Measurements on NiSi (Pnma) find a volume of 12.15 Å³/atom (diffraction). At the GFN1-xTB (tight binding) level, MnP-type nickel monosilicide (remark: doubtful: it relaxed to a cell whose proportions differ from the given one's by over 8%) shows a mean atomic volume of 13.9 Å³ per atom. At the DFT-PBEsol level, wurtzite indium nitride (-3.6% (11-20) biaxial strain) shows an εzz (z normal to the (11-20) plane) of 3.707 %. At the rev-vdW-DF2 level, a freestanding sheet of SnGeSeTe (uniaxial ε = +3% along the shortest lattice translation) (remark: doubtful) shows a VBM depth below vacuum of 4.98 eV. As measured, unstrained AuIn2 (Fm-3m) has a band gap of 0 eV (a metal, no gap). According to DFT-PBE, AuIn2 [P-3m1] (lattice fixed to that of CuIn2) has a computed energy band gap of 0.00 eV. According to DFT-PBEsol, HfZrO4 (HZO) [I4_1/a] (+1.5% (001) biaxial strain) has a computed energy band gap of 3.91 eV. At the vdW-DF level, Fe2OSe [R-3m] (remark: not the ground state) shows a computed energy band gap of 0.00 eV. According to PET-OMat-S+D3(BJ) (machine-learned potential), HgZnS2 [P3m1] (-3.6% biaxial strain in the (0001) plane, other dimensions held) has an energy difference ΔE with respect to the unstrained lattice of 26.88 meV/atom and an average in-plane stress (tensile positive) of -5.711 GPa. At the DFT (LDA) level, TiWO5 [Amm2] (-1.5% biaxial strain in the (010) plane) (remark: doubtful: the cells may differ in a second way, such as a distortion that only some of them made, so their differences needn't come from the stated change) shows an energy difference ΔE with respect to the unstrained lattice of 5.639 meV/atom and an average in-plane stress (tensile positive) of -4.618 GPa. At the HSE06@PBE level, Cd4Mg3ZnTe8 [I-4m2] (at 1 GPa) shows a computed energy band gap of 2.11 eV. Measurements on GeSe (Pnma) find a bulk modulus of 37.9 GPa. According to DFT-PBE, rocksalt germanium selenide [Fm-3m] has a bulk modulus B0 of 59 GPa. At the DFT-PBEsol level, SnSeN2S [I-4m2] (+1% uniaxial deformation along [110]) shows an average strain perpendicular to the loading direction of -0.309 %. As measured, unstrained BaSnP2O8 (C2/m) has a volume of 14.13 Å³/atom (293 K, diffraction). According to MACE-MPA-0 (machine-learned potential), BaSnP2O8 [C2/m] (-1.5% uniaxial strain along [010]) has a mean atomic volume of 14.9 Å³ per atom. According to DFT-r2SCAN, Nd2FeScO6 [P4/mmm] (lattice fixed to that of La2FeScO6) has a magnetic moment per atom of 0.95 μB per atom. According to SCAN, WGeSi [Cmcm] (-1.6% uniaxial deformation along [100]) has a density of electronic states g(E) within roughly 0.2 eV on either side of the Fermi level of 0.094 states/eV per atom, an energy difference ΔE with respect to the unstrained lattice of 5.119 meV/atom and a uniaxial normal stress (compression negative) of -7.288 GPa. At the DFT-PBE level, H2NbSbO6 [R-3] shows a computed energy band gap of 2.11 eV. According to DFT-PBE, WMoN2 [P-6m2] (shear strain of +1.8% between the [11-20] and [0001] directions) has a mean nearest-neighbor separation of 2.162 angstrom, a shortest W–neighbor distance in the first coordination shell of 2.159 angstrom and a longest center-to-vertex distance in the W coordination polyhedron of 2.217 angstrom. According to PW91, TiCrSb2 [P-3m1] (remark: doubtful) has a magnetic moment per atom of 0.53 μB per atom. In the lab, TiO2 (I41/amd) shows a band gap of 3.4 eV. According to vdW-DF-cx, cubic titanium dioxide [Fm-3m] has a computed energy band gap of 1.14 eV. At the rev-vdW-DF2 level, WTaS3Te [P3m1] shows an E_form of -0.82 eV atom⁻¹. At the DFT-PBEsol level, YNbSe4 [P-4m2] (remark: doubtful) shows a density of electronic states g(E) within roughly 0.2 eV on either side of the Fermi level of 0.247 states/eV per atom. According to LDA (VWN), Ta2NbMoP4 [P3m1] (+4.5% biaxial strain in the (0001) plane, other dimensions held) has a density of electronic states g(E) within roughly 0.2 eV on either side of the Fermi level of 0.327 states/eV per atom. According to rVV10, NbReMo2S8 [P-6m2] has an elastic modulus C33 of 62.91 GPa, an elastic modulus C44 of 12.34 GPa and a Poisson's ratio from the Hill-averaged bulk and shear moduli of 0.289. According to HSE06@PBE, a freestanding sheet of TeI (tellurium monoiodide) (strained +1.5% along both in-plane axes) has a VBM depth below vacuum of 5.89 eV. At the MS2 level, a freestanding sheet of Bi2SeTe2 shows a VBM depth below vacuum of 5.48 eV. According to PBE+D3(BJ), InGaAl2S6 [R3] has a hole eff. mass (directional harmonic avg.) of 0.682 m₀. At the DFT-PBEsol level, La2CrAlO6 [R-3] shows an electron band mass of 1.74 m₀. According to TPSS, Fe3Pt2 [I4/mmm] has a magnetic moment per atom of 1.75 μB per atom. According to PBE+D3(BJ), SrPbSbI [Pmm2] (lattice fixed to that of SrPbAsI) has an electron band mass of 0.80 m₀. Experiment gives CuGaO2 (delafossite) an optical gap of 3.6 eV (direct absorption edge). According to HSE06+D3(BJ)-ATM, 2H-copper gallium oxide [P6_3/mmc] has a computed energy band gap of 2.16 eV. According to HSE06@PBE, a freestanding sheet of WTe2 (tungsten ditelluride) (strained +1% along both in-plane axes) has a computed Eg^dir of 1.510 eV. At the DFT (LDA) level, SiGe9 [Imm2] (remark: doubtful: the gap is so narrow that the bands may be inverted) shows a hole eff. mass (directional harmonic avg.) of 0.039 m₀. At the DFT-PBEsol level, Y6ScAlN8 [C2/m] shows a Hill shear modulus of 115.1 GPa and an E_Hill of 284.2 GPa.